First-principles data

formula, space group, functional, formation energy [eV atom⁻¹], experimental value
Ba2SiSe3S, P21, r²SCAN+rVV10, -1.77, -
Co3O2F4, P21/c, r²SCAN+U, -1.84, -
aluminum tantalate, C2/m, r2SCAN, -3.20, -
MgNi3H6, R-3m, r2SCAN, -0.05, -
Ba4SnS5, Cm, r²SCAN+rVV10, -2.02, -
Ba2Ti5O9, P4/mmm, r2SCAN, -3.14, -
La3Ni2In7, Cmmm, r2SCAN, -0.54, -
CoIn2, Fm-3m, r2SCAN, 0.13, -
PZT 75/25, I4mm, r²SCANh, -2.66, -
Ag3MnCl6, P21/c, HSE06, -0.83, -
Hg4SeS3, Pmn21, r²SCAN+rVV10, -0.20, -
Ag2In2GeS6, Cc, r2SCAN, -0.53, -
orthorhombic Sr2Si, Pnma, r2SCAN, -0.46, "formation enthalpy -119.1 kJ/mol (powder, 298 K, Knudsen effusion mass spectrometry and weight loss)"
InSn2Sb, I-42d, r²SCAN+rVV10, 0.01, -
Cu2MgSnTe4, I-42m, r²SCAN+rVV10, -0.36, -
LiCo2Ni8, C2/m, r2SCAN, 0.02, -